DFT results

InAl3P3Bi (space group P3m1, trigonal), at 4.5 GPa | PBEsol | density of states within about 0.2 eV of the Fermi level 0.123 states/eV per atom
TiMo4 (space group R-3m, rhombohedral), on the lattice of CrMo4 | PET-OMat-S (machine-learned potential) (remark: without LO-TO splitting) | top optical phonon 293 cm⁻¹
TiSi2C3 (space group Pmm2, orthorhombic), on the lattice of ZrSi2C3 | PBEsol | computed band gap 1.01 eV
Zr3S4Te2 (space group P-3m1, trigonal) | HSE06 | density of states within about 0.2 eV of the Fermi level 0.130 states/eV per atom
Pb2VO4 (space group I4/mmm, tetragonal) | PBEsol+DMFT | largest lasting moment of a d shell in the paramagnet 0.707 μB | largest instantaneous moment of a d shell 1.594 μB | mass enhancement of the quasiparticles 2.112
SrAgO2 (space group P4/mmm, tetragonal), +1.6% uniaxial strain along [001] | r2SCAN | density of states within about 0.2 eV of the Fermi level 0.150 states/eV per atom | energy relative to the unstrained cell 1.594 meV/atom | uniaxial stress, positive in tension 2.123 GPa
PdAl2 (space group Fm-3m, cubic) | PET-MAD-S 1.6 (machine-learned potential) | lowest optical phonon at the zone centre (negative if imaginary) 233.1 cm⁻¹
BaCd2AgZn (space group I4mm, tetragonal) | r²SCAN+D3(BJ)+SOC | density of states within about 0.2 eV of the Fermi level 0.618 states/eV per atom
YInS2 (space group R-3m, rhombohedral) | TM | volume 25.0 Å³ per atom
Sc2GeSe (space group R-3m, rhombohedral), +2.25% shear strain between [0001] and [1-100] | r2SCAN (remark: without LO-TO splitting) | top optical phonon 263 cm⁻¹
Ta2W3N5 (space group P-6m2, hexagonal) | LDA (remark: doubtful: it includes the strain energy of another functional's geometry) | energy of formation -1.13 eV per atom
cubic GaN, +2.4% biaxial strain in the (110) plane, other dimensions held | PBEsol | static permittivity 11.5 [experiment: unstrained GaN (zincblende, F-43m): static permittivity 9.4 (300 K)]
B2 NiMn (space group Pm-3m, cubic), +3% uniaxial strain along [111] | HISS | volume 13.3 Å³ per atom [experiment: unstrained NiMn (Pm-3m): volume 13.23 Å³/atom (diffraction)]
CaMgZnAl (space group F-43m), at 6 GPa | HSE06 | computed band gap 0.00 eV
Ca2RuIrGaSi (space group Pmm2), +6.75% shear strain between [010] and [100] | PBEsol+DMFT | largest lasting moment of a d shell in the paramagnet 0.000 μB | largest instantaneous moment of a d shell 1.389 μB | mass enhancement of the quasiparticles 1.043
RbTlS5 (space group Cm, monoclinic) | LDA | energy of formation -0.51 eV per atom